crystal & space group & system & method & remark & result & experiment \\
\hline
MnAl$_{2}$ & P4/mmm, no. 123 & at the lattice parameters of MnGa$_{2}$ & r2SCAN+SOC & - & density of states within about 0.2 eV of the Fermi level 0.439 states/eV per atom; largest spin moment on one atom 2.253 μB; largest orbital moment on one atom, in size 0.003 μB & - \\
CaAuP & Cmcm, no. 63 & - & GGA-PBEsol & - & volume 20.2 Å³/atom & CaAuP (P63/mmc): volume 20.47 Å³/atom (diffraction) \\
NbW$_{2}$Pt$_{3}$ & P4/mmm, no. 123 & - & rev-vdW-DF2 & doubtful: it includes the strain energy of another functional's geometry & formation energy -0.36 eV/atom & - \\
SnSi$_{3}$ & R3m, no. 160 & - & MS-PBEl & - & computed band gap 0.46 eV & - \\
YNi$_{2}$Si$_{2}$ & I4/mmm, no. 139 & - & PET-OMat-S (machine-learned potential) & - & formation energy -0.86 eV/atom & - \\
Hf$_{4}$C$_{3}$O & Cmmm, no. 65 & - & r²SCAN & - & density 12.92 g/cm³; mean distance to the nearest neighbour 2.281 Å; lattice constant a 6.555 Å; lattice constant b 9.218 Å; lattice constant c 3.259 Å; mean distance from the Hf site to its 6 nearest neighbours 2.310 Å & - \\
CdLa$_{3}$O & Pm-3m, no. 221 & +2% axial strain along [110] at fixed cross-section & PET-MAD-S 1.6 (machine-learned potential) & without LO-TO splitting & highest zone-center phonon 314 cm-1 & - \\
ZnLa$_{2}$ & C2/c, no. 15 & - & GGA-PBEsol & - & density of states within about 0.2 eV of the Fermi level 1.214 states/eV per atom; Drude plasma energy (mean over directions) 3.743 eV; resistivity times mean free path, ρλ (mean over directions) 13.50 10⁻¹⁶ Ω m² & - \\
Cu2CdHfSe2Te2 & Fmm2 & +1% biaxial strain in the (001) plane & r²SCAN & - & volume 27.2 Å³/atom & - \\
HgTlInSnI$_{4}$ & Cm, no. 8 & - & r2SCAN+SOC & - & computed band gap 1.40 eV & - \\
BaSrBi2O2Te3 & Cm & - & MACE-MPA-0 (machine-learned potential) & - & bulk modulus 28 GPa & - \\
Ag$_{2}$GaSn & P4/mmm, no. 123 & - & r²SCAN & - & density of states within about 0.2 eV of the Fermi level 0.304 states/eV per atom; mean Fermi velocity 12.38 10⁵ m/s; Drude plasma energy (mean over directions) 8.917 eV; Drude plasma energy (in the basal plane) 9.219 eV; Drude plasma energy (along c) 8.281 eV; resistivity times mean free path, ρλ (mean over directions) 8.698 10⁻¹⁶ Ω m² & - \\
Ca$_{2}$Pt$_{2}$Ga & Immm, no. 71 & - & HSE & - & computed band gap 0.00 eV & - \\
Ba$_{2}$AgP & R3m, no. 160 & - & GGA-PBEsol & - & volume 36.5 Å³/atom & - \\
zinc-blende CdSe & - & - & HSEsol & - & computed smallest direct gap 1.348 eV & band gap 1.7 eV (sphalerite, 300 K, direct) \\
SrInGaSnO$_{6}$ & R3, no. 146 & at the lattice parameters of SrAlInSnO$_{6}$ & HSE & - & computed smallest direct gap 3.722 eV & - \\
ZrSe2 & R-3m & +0.75% biaxial strain in the (0001) plane & DFT-LDA & - & energy relative to the unstrained cell 1.032 meV/atom; mean in-plane stress, positive in tension 0.936 GPa & - \\
MgGeO3 & Pmma & - & PET-OMat-S+D3(BJ) (machine-learned potential) & - & lowest optical phonon at the zone centre (negative if imaginary) -77.60 cm⁻¹ & - \\
KMgAuSe$_{2}$ & P2/c, no. 13 & - & r²SCAN & - & lowest optical phonon at the zone centre (negative if imaginary) 24.75 cm⁻¹; mean electronic relative permittivity 4.610; long-wavelength refractive index (mean over directions) 2.147 & - \\
ScBiS$_{3}$ & R3c, no. 161 & under uniaxial strain of -0.8% in the [1-100] direction & GGA-PBEsol & - & volume 23.2 Å³/atom & - \\
In2Al4Se5S & Cm & - & HSE06+D3(BJ) & - & shear modulus (Hill average) 17.08 GPa; Young's modulus (Hill average) 43.31 GPa; highest zone-centre vibration of the computed cell 458.9 cm⁻¹; energy of mixing from InAl2S3 and InAl2Se3 in the C2/m structure -3.523 meV/atom; Poisson's ratio (Hill average) 0.268 & - \\
In$_{3}$Al$_{2}$P$_{4}$Sb & R3m, no. 160 & +3% equibiaxial strain in (0001) & r2SCAN+rVV10 & - & volume 26.1 Å³/atom & - \\
SrMgCuZn & R3m & - & GGA-PBEsol & - & volume 23.5 Å³/atom & - \\
BaZnGaSn$_{2}$ & I-4m2, no. 119 & - & optB88-vdW & - & computed band gap 0.00 eV & - \\